Simulation summary

Q: What does PBE give for aluminum antimonate (AlSbO4) (P3_121) (at 6 GPa)?
A: The cell length a is 4.885 Å, the cell parameter along the c axis is 11.61 Å, the ρ is 4.419 g/cc, the mean nearest-neighbour distance is 1.782 Å, the shortest Sb–neighbor distance in the first coordination shell is 1.885 Å and the longest Sb bond length in the first coordination shell is 1.897 Å.

Q: What does PBEsol give for In2Al2S3Se (Pm) (-1.5% biaxial strain in the (010) plane)?
A: The volume is 21.7 Å^3/atom.

Task: estimate the WC result for AuYTe2 (R3m).
Answer: mean carrier speed at the Fermi energy 1.999 10⁵ m/s

Q: What does r2SCAN give for 4H-silicon carbide (at 3 GPa)?
A: The volume is 10.3 Å^3/atom.
In the lab, SiC (R3m) at ambient pressure shows a volume of 10.33 Å³/atom (diffraction).

Task: estimate the PBE+D3(BJ) result for VTaSe4 (P-6m2) (+0.8% biaxial strain in the (0001) plane).
Answer: DOS within ~0.2 eV of EF 0.632 states/eV per atom, spin polarization near EF -23.93 %, largest local spin magnetic moment μ_spin 0.851 μB, E(ε) − E(0) 1.412 meV atom⁻¹ and average in-plane stress (tensile positive) 1.577 GPa

Task: estimate the HSE06@PBE result for Mg5ZnO6 (Cmmm) (at 5 GPa).
Answer: calculated bandgap energy 4.95 eV

Task: estimate the PBE result for Sc2AlN3 (I-4m2).
Answer: ρ 3.319 g/cc, mean nearest-neighbour distance 2.028 Å, cell length a 3.339 Å, cell parameter along the c axis 14.26 Å and ⟨dNN⟩ (Sc site, 4-fold coordination) 2.099 Å

Q: What does r²SCAN+D4 give for Zn2NCl (P3m1)?
A: The CBM effective mass is 0.11 m_0.

Task: estimate the RPBE result for MgZnO2 (P3m1) (+1.6% biaxial strain in the (0001) plane).
Answer: volume 12.9 Å^3/atom

Task: estimate the HSE06 result for Sc2GaN3 (P-3m1).
Answer: calculated bandgap energy 1.92 eV

Task: estimate the SevenNet-l3i5+D3(BJ) (machine-learned potential) result for BaHgAsF (P4/nmm).
Answer: bulk elastic modulus 50 GPa

Task: estimate the MACE-MPA-0+D3(BJ) (machine-learned potential) result for BaSrHfTiO6 (Pmmm) (-3% uniaxial strain along [001]).
Answer: volume 13.2 Å^3/atom

Q: What does PET-OMat-S (machine-learned potential) give for WMo2N3 (P-6m2)?
A: The volume is 10.1 Å^3/atom.

Q: What does r2SCAN give for YNbC2 (R-3m) (remark: doubtful: it includes the strain energy of another functional's geometry)?
A: The E_form is -0.62 eV per atom.

Q: What does PET-OMAD-S (machine-learned potential) give for AgSr2CBr (P4/mmm)?
A: The polycrystalline shear modulus in the Voigt-Reuss-Hill approximation is 23.94 GPa and the polycrystalline Young's modulus (Hill) is 61.09 GPa.

Q: What does PBE give for BiSb3Sn4O14 (R-3m)?
A: The volume is 13.8 Å^3/atom.